DFT results

## orthorhombic Al₅Sb₃Se₃ [Pmm2]
r²SCAN+rVV10 and r²SCAN results
elastic constant (C11): 91.4 GPa
elastic constant (C12): 11.7 GPa
elastic constant (C13): 25.3 GPa
elastic constant (C22): 90.9 GPa
elastic constant (C23): 27.5 GPa
elastic constant (C33): 55.4 GPa

## Ca2TiO(PO4)2 [Cc]
r2SCAN meta-GGA results
elastic constant (C11): 205 GPa
elastic constant (C12): 67.4 GPa
elastic constant (C13): 72.6 GPa
elastic constant (C22): 219 GPa
elastic constant (C23): 83.9 GPa
elastic constant (C33): 129 GPa

## monoclinic Cu₂CdGeTe₂S₂ [C2]
r2SCAN meta-GGA results
elastic constant (C46): 0.4 GPa

## Na3PS4 [I-43m]
r2SCAN meta-GGA results
elastic constant (C11): 51.3 GPa
elastic constant (C12): 14.5 GPa
elastic constant (C44): 1.2 GPa

## monoclinic C₈H₆CdClN₃O₃S [P2₁]
r²SCAN+rVV10 and r²SCAN results
elastic constant (C46): 0.6 GPa

## orthorhombic cesium monoantimonide (CsSb) [P2₁2₁2₁]
r²SCAN+rVV10 and r²SCAN results
elastic constant (C11): 26.5 GPa
elastic constant (C12): 8.6 GPa
elastic constant (C13): 8.9 GPa
elastic constant (C22): 19.9 GPa
elastic constant (C23): 12.2 GPa
elastic constant (C33): 21.6 GPa

## monoclinic GdBiO₃ [Cm]
r²SCAN and HSE06 results
elastic constant (C44): 30.3 GPa
elastic constant (C55): 24.2 GPa
elastic constant (C66): 22.3 GPa
elastic constant (C15): 6.4 GPa
elastic constant (C25): -0.4 GPa
elastic constant (C35): 12.6 GPa

## NiCr2GeO6 [R3]
r²SCAN+U and HSE06 results
elastic constant (C11): 390 GPa
elastic constant (C12): 162 GPa
elastic constant (C13): 148 GPa
elastic constant (C33): 351 GPa
elastic constant (C44): 127 GPa
elastic constant (C14): -1.7 GPa

## monoclinic ordered Sc₀.₂₅Ga₀.₇₅N [Cm]
r2SCAN meta-GGA results
elastic constant (C11): 289 GPa
elastic constant (C12): 110 GPa
elastic constant (C13): 128 GPa
elastic constant (C22): 313 GPa
elastic constant (C23): 118 GPa
elastic constant (C33): 291 GPa

## monoclinic YTiO₃ [Cc]
r²SCAN+U and HSE06 results
elastic constant (C11): 218 GPa
elastic constant (C12): 86.4 GPa
elastic constant (C13): 127 GPa
elastic constant (C22): 192 GPa
elastic constant (C23): 118 GPa
elastic constant (C33): 285 GPa

## cubic BaSrMgTeO₆ [F4̄3m]
r2SCAN meta-GGA results
elastic constant (C11): 221 GPa
elastic constant (C12): 85.4 GPa
elastic constant (C44): 101 GPa

## cubic HfFeIrAl [F4̄3m]
r2SCAN meta-GGA results
elastic constant (C11): 378 GPa
elastic constant (C12): 135 GPa
elastic constant (C44): 133 GPa

## ScAl7N8 [Cm]
r2SCAN meta-GGA results
elastic constant (C46): 3.3 GPa

## tetragonal PbZr₃O₈ [I4̄2m]
r2SCAN meta-GGA results
elastic constant (C11): 416 GPa
elastic constant (C12): 131 GPa
elastic constant (C13): 79.8 GPa
elastic constant (C33): 263 GPa
elastic constant (C44): 19.0 GPa
elastic constant (C66): 7.5 GPa

## monoclinic AuAsOS [P2₁]
r2SCAN meta-GGA results
elastic constant (C44): 4.8 GPa
elastic constant (C55): 7.7 GPa
elastic constant (C66): 8.4 GPa
elastic constant (C15): 2.6 GPa
elastic constant (C25): 3.8 GPa
elastic constant (C35): 9.9 GPa

## Bi2O2(TeO3) [Aem2]
r²SCAN+rVV10 and r²SCAN results
elastic constant (C11): 82.1 GPa
elastic constant (C12): 35.2 GPa
elastic constant (C13): 33.7 GPa
elastic constant (C22): 93.5 GPa
elastic constant (C23): 36.5 GPa
elastic constant (C33): 106 GPa

## CaSc2HfO6 [R3]
r2SCAN meta-GGA results
elastic constant (C15): 8.5 GPa

## alpha-quartz GeO2 [P3121]
r2SCAN meta-GGA results
elastic constant (C11): 62.3 GPa
elastic constant (C12): 23.8 GPa
elastic constant (C13): 25.4 GPa
elastic constant (C33): 111 GPa
elastic constant (C44): 34.2 GPa
elastic constant (C14): 0.0 GPa
observed: C11 64 GPa (single crystal, Brillouin scattering), C12 22 GPa (single crystal, Brillouin scattering), C13 32 GPa (single crystal, Brillouin scattering), C33 118.8 GPa (single crystal, Brillouin scattering), C44 37 GPa (single crystal, Brillouin scattering)

## monoclinic Hf₃O₃N₂ [Cm]
r2SCAN meta-GGA results
elastic constant (C11): 331 GPa
elastic constant (C12): 155 GPa
elastic constant (C13): 108 GPa
elastic constant (C22): 343 GPa
elastic constant (C23): 129 GPa
elastic constant (C33): 338 GPa

## monoclinic Cs₄Cu₃F₁₀ [C2]
r²SCAN and HSE06 results
elastic constant (C46): 1.6 GPa

## monoclinic CuInAl₄Se₈ [C2]
r2SCAN meta-GGA results
elastic constant (C46): 0.1 GPa

## monoclinic calcium monoaluminate (CaAl₂O₄) [P2₁]
r2SCAN meta-GGA results
elastic constant (C11): 181 GPa
elastic constant (C12): 73.0 GPa
elastic constant (C13): 61.1 GPa
elastic constant (C22): 153 GPa
elastic constant (C23): 34.9 GPa
elastic constant (C33): 128 GPa

## orthorhombic La₃InS₆ [P2₁2₁2]
r2SCAN meta-GGA results
elastic constant (C44): 34.4 GPa
elastic constant (C55): 34.2 GPa
elastic constant (C66): 27.6 GPa

## ZnFeSnF6 [C2]
r²SCAN+U and HSE06 results
elastic constant (C46): 8.7 GPa